We ran PBEsol on In2SeS in Pmn21 and found that its volume is 24.3 Å³/atom.

We ran HSE06@PBE on the neutral point defect V_O (next to 1 Nb and 1 Ta) in TaNbO5 in Pm, monoclinic (28-atom supercell, +2.4% in-plane biaxial strain, (001)-oriented in the ordered crystal's frame) and found that its calculated widest gap near the Fermi level is 2.604 eV and its calculated gap between filled and empty levels is 0.913 eV.

In experiments on SiO2 (C2221), the volume is 15.08 Å³/atom (diffraction). We ran MACE-MPA-0 (machine-learned potential) on orthorhombic tridymite (SiO2) in C2221, orthorhombic and found that its volume is 15.8 Å³/atom.

We ran PBEsol on the InGaNAs (11-20) surface in R3m, rhombohedral (7.2 Å thick layer) and found that its calculated band gap is 0.19 eV.